formula	space group	system	functional	remark	result	experiment
CNbSnTa (0001) surface	P$\bar{3}$m1	-	the study of adsorption in HSE06 (starting from r²SCAN's structures)	-	adsorption energy of H by HSE06 0.13 eV	-
Ba2IrPdB2N2	P-4m2	-	r2SCAN meta-GGA	-	density 8.04 g/cm³; energy above competing phases 133 meV/atom; cohesive energy 5.47 eV/atom; states at Fermi level 0.11 per eV per atom	-
BiCuO2	C2/c	-	r2SCAN meta-GGA	-	net magnetic moment 0.00 μB per atom	-
Sr4GeSe2	I-42d	-	r2SCAN meta-GGA	-	shear modulus 20 GPa; Young's modulus 46 GPa	-
Rh4GaGeAs2	P1	-	r²SCAN+rVV10	-	shear modulus 38 GPa; Young's modulus 102 GPa	-
Al$_{3}$Be$_{2}$Cu$_{5}$ScY	C2	-	r2SCAN meta-GGA	-	net magnetic moment 0.00 μB per atom	-
LuRhO3	Pca21	-	r2SCAN meta-GGA	-	volume 11.6 Å³ per atom	-
Au$_{4}$C$_{6}$Ta$_{3}$Ti$_{6}$	R3m	-	r2SCAN meta-GGA	-	net magnetic moment 0.00 μB per atom	-
Cu₄In₃Si₄BS₁₆	P4̄, no. 81	-	r2SCAN meta-GGA	-	density 3.57 g/cm³; energy above competing phases 40 meV/atom; cohesive energy 4.02 eV/atom	-
L12 Pt$_{3}$Ti (221) surface	Pm$\bar{3}$m	-	r2SCAN meta-GGA	-	work function 4.80 eV	Pt3Ti (Pm-3m): work function = 5.02 eV (single crystal, (111) face, ultraviolet photoelectron spectroscopy)
Co$_{13}$Ir$_{2}$	P$\bar{1}$	-	r2SCAN meta-GGA	-	volume 11.5 Å³ per atom	-
MoO$_{6}$Sc$_{3}$	R$\bar{3}$	-	r²SCAN+U	-	formation energy -3.42 eV per atom	-
CS$_{14}$	R$\bar{3}$m	-	r²SCAN+rVV10	-	net magnetic moment 0.00 μB per atom	-
N$_{13}$V$_{2}$W$_{10}$	P4/mbm	-	r2SCAN meta-GGA	-	formation energy -0.57 eV per atom	-
EuO$_{19}$Ta$_{7}$	P321	-	r2SCAN meta-GGA	-	volume 12.4 Å³ per atom	-
AsNiO$_{4}$Sb	Pmc2$_{1}$	-	r²SCAN+U	-	net magnetic moment 0.00 μB per atom	-
B2 sodium fluoride	-	-	r²SCAN+rVV10	-	formation energy -2.85 eV per atom	NaF (Fm-3m): formation enthalpy = -571 kJ/mol (298 K)
BrFGa$_{2}$La$_{5}$Ni$_{3}$Si$_{3}$	R3m	-	r²SCAN+rVV10	-	density 6.02 g/cm³; energy above competing phases 50 meV/atom; cohesive energy 5.13 eV/atom; states at Fermi level 0.51 per eV per atom	-
SbSnTe$_{3}$	P2$_{1}$/m	-	r²SCAN+rVV10	-	formation energy -0.17 eV per atom	-
Sr₂AgAlAs₂Se	R3m, no. 160	-	HSE06 hybrid DFT	-	computed band gap 0.00 eV	-
F$_{6}$NdPr	P321	-	r²SCAN, harmonic	-	lowest optical phonon at Γ (negative if imaginary) by r2SCAN -10 cm⁻¹; highest phonon at Γ without the LO shift by r2SCAN 457 cm⁻¹; lowest phonon among the waves that double the cell (negative if imaginary) by r2SCAN 39 cm⁻¹; top of the phonon spectrum by r2SCAN 469 cm⁻¹	-
Bi$_{2}$O$_{3}$ (bismuth(III) oxide)	Fd$\bar{3}$m	O-site F (F$_\text{O}$)	derived from HSE06, and from the study of a defect (r²SCAN+rVV10, against HSE06's band edges)	-	formation energy of the ionised donor at the conduction-band bottom 1.65 eV	-
AgCl (silver(I) chloride)	P6$_{3}$/mmc	-	r²SCAN+rVV10	-	density 4.81 g/cm³; energy above competing phases 69 meV/atom; cohesive energy 2.83 eV/atom	AgCl (Fm-3m): cohesive energy = 127 kcal/mol; AgCl (face centered cubic, Fm-3m): density = 5.56 g/cm³
SrUO4	Pbcm	-	r2SCAN meta-GGA	-	net magnetic moment 0.00 μB per atom	-
H$_{4}$N$_{7}$ORe$_{3}$W	P3m1	-	r²SCAN+rVV10	-	net magnetic moment 0.00 μB per atom	-
O$_{5}$Sc$_{2}$Zr (10$\bar{1}$) surface	C2/c	against: GaAs	r2SCAN meta-GGA	about 0.6 eV more on a face of like energy	semilocal ionisation energy 7.22 eV; semilocal electron affinity 2.81 eV	-
BeAl2SnN4	Pmn21	(120) surface	r2SCAN meta-GGA	-	surface energy 2.05 J/m²	-
Cl$_{2}$FGa	P6$_{3}$/m	-	optB86b-vdW	-	computed band gap 3.77 eV	-
CdTi$_{3}$	Pm$\bar{3}$n	-	r2SCAN meta-GGA	-	largest atomic moment 0.51 μB; magnetisation 0.00 T; size of the spin polarisation at Fermi level 0.00 %; lead of parallel spins over the best other order -13.9 meV per magnetic atom	-
Cs2Zr7Ta2C6Bi4	R-3	-	r2SCAN meta-GGA	-	shear modulus 28 GPa; Young's modulus 70 GPa	-
BeCd$_{2}$MgS$_{4}$ (102) surface	I$\bar{4}$	-	r2SCAN meta-GGA	-	surface energy 0.54 J/m²	-
Ba$_{3}$O$_{4}$Zn	R$\bar{3}$c	-	r2SCAN meta-GGA	-	energy of a vacancy of O in a face 4.21 eV	-